DFT results

r²SCAN predicts that Ir_Ru (site 2 of 3) in Sr6Ru3O14 (P3, no. 143) (1 in 6) (remark: not the ground state) has a lattice constant a of 8.919 Å, a lattice constant c of 5.159 Å, a mean distance from the doped site to its 4 nearest neighbours of 1.860 Å and a change in volume per atom of 0.020 %.

r²SCAN gives a sheet of Zr4SnSe10 a lattice constant a of 3.812 Å, a lattice constant b of 33.19 Å and a height between the outermost atoms of 3.474 Å.

r²SCAN gives Fe_Pd in CoPdZn6 (P4/mmm, no. 123) (1 in 4) a lattice constant a of 3.829 Å, a lattice constant c of 7.233 Å, a mean distance from the doped site to its 12 nearest neighbours of 2.666 Å and a change in volume per atom of 0.855 %.

r²SCAN gives Al_Mg in MgCdS2 (P-4m2, no. 115) (1 in 8) a lattice constant a of 4.088 Å, a lattice constant c of 11.53 Å, a mean distance from the doped site to its 4 nearest neighbours of 2.296 Å and a change in volume per atom of 0.341 %.

r²SCAN predicts that a vanadium-on-Zn substitution in Cd2HgZnTe4 (Amm2, no. 38) (1 in 4) has a lattice constant a of 4.626 Å, a lattice constant b of 9.118 Å, a lattice constant c of 12.81 Å, a mean distance from the doped site to its 4 nearest neighbours of 2.764 Å and a change in volume per atom of 0.587 %.

PBEsol gives Ba2TiOF6 (Cc, no. 9) a lattice constant a of 11.38 Å, a lattice constant b of 9.268 Å and a lattice constant c of 7.193 Å. In the lab, it shows a = 11.446, b = 9.304, c = 7.252 Å (diffraction structure refinement, on the paper's own axes).

r²SCAN predicts that a sheet of GeTe has a lattice constant a of 4.024 Å and a height between the outermost atoms of 4.834 Å.

HSE06 predicts that Sn_Mg (site 2 of 3) in wadsleyite (Mg2SiO4) (1 in 16) has a lattice constant a of 5.755 Å, a lattice constant b of 11.51 Å, a lattice constant c of 8.370 Å, a mean distance from the doped site to its 6 nearest neighbours of 2.335 Å and a change in volume per atom of 3.043 %.